DFT results

[LAK] ferroelectric sodium nitrite(100) slab, 5.3 Å film: electron affinity = 2.90 eV
[r2SCAN+rVV10] Sb₂Se₂SnTe₂ (R3m, rhombohedral), nanosheet, 2 layers (remark: doubtful): electron affinity = 5.06 eV
[DFT-LDA] ordered W₀.₅Mo₀.₅O₃ (Pmn2₁, orthorhombic), nanosheet, 2 layers: electron affinity = 7.75 eV
[DFT (PBE)] ordered Ge₀.₅Si₀.₅O₂(010) slab (Pmn2₁, orthorhombic), 17.3 Å film: electron affinity = 5.23 eV
[HSE03] Ga5PAs2Sb2 (R3m), (11-20) surface, 4.1 Å film: electron affinity = 3.61 eV
[r2SCAN meta-GGA] 2H-carborundum(101̄0) slab, 10.7 Å film, hydrogen-capped: electron affinity = 2.00 eV
[RPBE] BaS₃Se(001) slab (P2₁/m, monoclinic), 20.4 Å film: electron affinity = 3.73 eV
[PBE+D3(BJ)] ordered AgIn₀.₅Al₀.₅Se₂(100) slab (I4̄, tetragonal), 9.0 Å film: electron affinity = 5.10 eV
[DFT (PBE)] AlAs₃Ga₂(010) slab (Imm2, orthorhombic), 6.0 Å film: electron affinity = 4.95 eV
[PBE+D3] GeN₂OSi(010) slab (Cm, monoclinic), 7.5 Å film: electron affinity = 4.91 eV
[WC] ordered InP₀.₅As₀.₅(112̄0) slab (P3m1, trigonal), 8.6 Å film: electron affinity = 3.96 eV
[r2SCAN meta-GGA] In2AlAsSb2 (Imm2), (010) surface, 13.2 Å film: electron affinity = 3.98 eV
[DFT (PBEsol)] ordered GaP₀.₅As₀.₅(112̄0) slab (P3m1, trigonal), 7.8 Å film: electron affinity = 3.86 eV
[r2SCAN+D3(BJ)] In5GaSe6 (Cm), sheet, 2 layers (remark: doubtful): electron affinity = 4.28 eV
[MS2] PtS₄Sn (C2/m, monoclinic), nanosheet, 2 layers: electron affinity = 4.91 eV
[LDA+SOC] SnGeS2Se2 (Pm), sheet, 2 layers (remark: doubtful): electron affinity = 6.21 eV
[HSE06@PBE] SnSi5 (Imm2), (010) surface, 5.9 Å film, hydrogen-capped: electron affinity = 2.89 eV
[HSE06 hybrid DFT] boron nitride (BN) (Fmm2, orthorhombic), nanosheet, 1 layer: electron affinity = 1.00 eV [expt.: BN (cubic, F-43m): electron affinity -0.3 eV]
[DFT (PBEsol)] BiS₃Sb₃Te₃, nanosheet (remark: doubtful): electron affinity = 4.64 eV
[DFT-LDA] AlCuSb₄Te₈ (C2/m, monoclinic), nanosheet, 1 layer: electron affinity = 4.69 eV
[PBE+D3(BJ)] 1T-SnSe2 (P-3m1), sheet, 4 layers: electron affinity = 5.29 eV [expt.: SnSe2 (P-3m1): electron affinity 5.18 eV (n-type)]
[DFT (PBEsol)] corundum-type indium sulphide(0001) slab, 8.8 Å film: electron affinity = 5.09 eV
[DFT (PBEsol)] zinc blende mercuric sulfide(110) slab, 10.4 Å film: electron affinity = 5.01 eV
[DFT (PBEsol)] hafnium dioxide (HfO₂), film with its surfaces parallel to the (100) planes, about 9 Å thick: electron affinity = 1.76 eV
[HSE06@PBE] ordered GaTe₀.₅S₀.₅, nanosheet (remark: doubtful): electron affinity = 3.86 eV
[r2SCAN+D3(BJ)-ATM] PtSe₄Sn (C2/m, monoclinic), nanosheet, 1 layer: electron affinity = 4.70 eV
[HSE06@PBE] ORb(100) slab (Immm, orthorhombic), 12.5 Å film: electron affinity = 0.85 eV
[optB88-vdW] orthorhombic palladium disulfide (Pbca, orthorhombic), nanosheet, 2 layers: electron affinity = 4.80 eV
[DFT (PBEsol)] zinc blende magnesium selenide(110) slab (F4̄3m, cubic), 10.5 Å film: electron affinity = 3.53 eV
[rSCAN] thenardite (anhydrous sodium sulfate) (Fddd, orthorhombic), (010) facet, 9.8 Å film: electron affinity = 1.84 eV
[HSE06@PBE] HP3-silicon(IV) sulfide(110) slab, 10.0 Å film: electron affinity = 3.94 eV
[HSE06 hybrid DFT] antiferrodistortive strontium titanium oxide(100) slab, 11.0 Å film: electron affinity = 3.21 eV [expt.: SrTiO3 (perovskite, Pm-3m): electron affinity 4.1 eV (single crystal)]